DFT results

Within MACE-MPA-0 (machine-learned potential), Nb3Ta3C2B4 in P-3m1, trigonal is found to have a volume of 12 Å³/atom.
Rb3MoI6 in Fm-3m (at 15 GPa) was studied in DFT (PBEsol), where its volume equals 31 Å³/atom.
Within MACE-MPA-0 (machine-learned potential), CuPbSe2 in P4/mmm, tetragonal is found to have a volume of 24 Å³/atom.
Within r2SCAN meta-GGA, GeTiO4 in P63mc, hexagonal is found to have a volume of 23 Å³/atom.
Within DFT (PBE), InB2AlP4 in Amm2, orthorhombic (uniaxial strain ε = +1% along [001]) is found to have a volume of 17 Å³/atom.
Within EAM (force field), gamma-TiAl in P4/mmm is found to have a volume of 17 Å³/atom.
In3AlN4 in P3m1 was studied in MACE-MPA-0 (machine-learned potential), where its volume equals 15 Å³/atom.
In2SeS in Pm, monoclinic (biaxial ε_∥ = +2.4%, (001) plane) was studied in PBE+D3(BJ), where its volume equals 29 Å³/atom.
Within rigid-ion Morse (force field), tetragonal TiBaO3 (uniaxial strain ε = +2.4% along [110]) (remark: doubtful) is found to have a volume of 13 Å³/atom. Measurements on unstrained TiBaO3 (P4mm) find a volume of 12.86 Å³/atom (diffraction).
Within DFT (PBEsol), TiZrPb2O6 in P4/mmm, tetragonal (under 2.5 GPa pressure) is found to have a volume of 13 Å³/atom.
CaI2 in Pnnm, orthorhombic was studied in DFT (PBE), where its volume equals 43 Å³/atom.
Ag2TiBaSb4 in P4mm, tetragonal was studied in DFT (PBEsol), where its volume equals 26 Å³/atom.
Within Tersoff (force field), wurtzite ZnO in P63mc, hexagonal (biaxial ε_∥ = -3%, (0001) plane) is found to have a volume of 11 Å³/atom. Experimentally, unstrained ZnO (P63mc) has a volume of 11.90 Å³/atom (293 K, diffraction).
gray tin (Sn) was studied in DFT (PBEsol), where its volume equals 35 Å³/atom. Measurements on it find a volume of 34.19 Å³/atom (diffraction).
SnMgGe2Sb4 in Cm, monoclinic (uniaxial strain ε = +3% along [010]) was studied in DFT-LDA, where its volume equals 26 Å³/atom.
hexagonal LaCl3 (under 2 GPa pressure) was studied in DFT (PBEsol), where its volume equals 24 Å³/atom.
RuPd3 in P-6m2 (at 2 GPa) was studied in DFT-LDA, where its volume equals 14 Å³/atom.
Within PET-OMat-S (machine-learned potential), Ni3Pt4CoSi8 in Pm, monoclinic is found to have a volume of 14 Å³/atom.
Within DFT (PBEsol), Ni2In-type Co2Ge is found to have a volume of 11 Å³/atom.
SiGe in R-3m (-1.5% biaxial strain in the (11-20) plane) was studied in DFT (PBE), where its volume equals 22 Å³/atom.
Within DFT (PBEsol), MnZn3 in P-6m2 (remark: not the ground state) is found to have a volume of 13 Å³/atom. In the lab, MnZn3 (Pm-3m) shows a volume of 14.38 Å³/atom (diffraction).
Within DFT (PBE), Na2O in P63/mmc, hexagonal (under 0.5 GPa pressure) is found to have a volume of 13 Å³/atom. Experimentally, Na2O (Fm-3m) at ambient pressure has a volume of 14.25 Å³/atom (diffraction).
Cd2SSe in P3m1, trigonal (biaxial ε_∥ = -4.5%, (0001) plane) was studied in DFT-LDA, where its volume equals 24 Å³/atom.
hexagonal La2O3 in P-3m1, trigonal (biaxial ε_∥ = -3%, (0001) plane) was studied in PET-MAD-S 1.6+D3(BJ) (machine-learned potential), where its volume equals 16 Å³/atom. Experiment gives unstrained La2O3 (Ia-3) a volume of 18.62 Å³/atom (diffraction).
Within PET-MAD-S 1.6 (machine-learned potential), ZrC in P63mc, hexagonal is found to have a volume of 16 Å³/atom. Measurements on ZrC (Fm-3m) find a volume of 12.98 Å³/atom (298 K, diffraction).
CoTi in P4/mmm, tetragonal (under 9 GPa pressure) was studied in DFT (PBEsol), where its volume equals 12 Å³/atom.
Within PET-OMat-S (machine-learned potential), Ge7Si in Cmm2, orthorhombic (biaxial ε_∥ = -1%, (001) plane) is found to have a volume of 23 Å³/atom.
Cd2AsCl in P3m1, trigonal (uniaxial strain ε = -1% along [0001]) was studied in DFT (PBEsol), where its volume equals 29 Å³/atom.
Al2GaBN4 in Pm, monoclinic was studied in r2SCAN meta-GGA, where its volume equals 9 Å³/atom.
Within DFT (PBEsol), BiAlSc2O6 in R3, rhombohedral (biaxial ε_∥ = +2%, (0001) plane) is found to have a volume of 12 Å³/atom.
Al3ScC3 in P63/mmc, hexagonal was studied in DFT (PBEsol), where its volume equals 12 Å³/atom. In experiments on Al3ScC3 (P63/mmc), the volume is 11.68 Å³/atom (diffraction).
Within DFT (PBEsol), HgGeO3 in R32 is found to have a volume of 12 Å³/atom.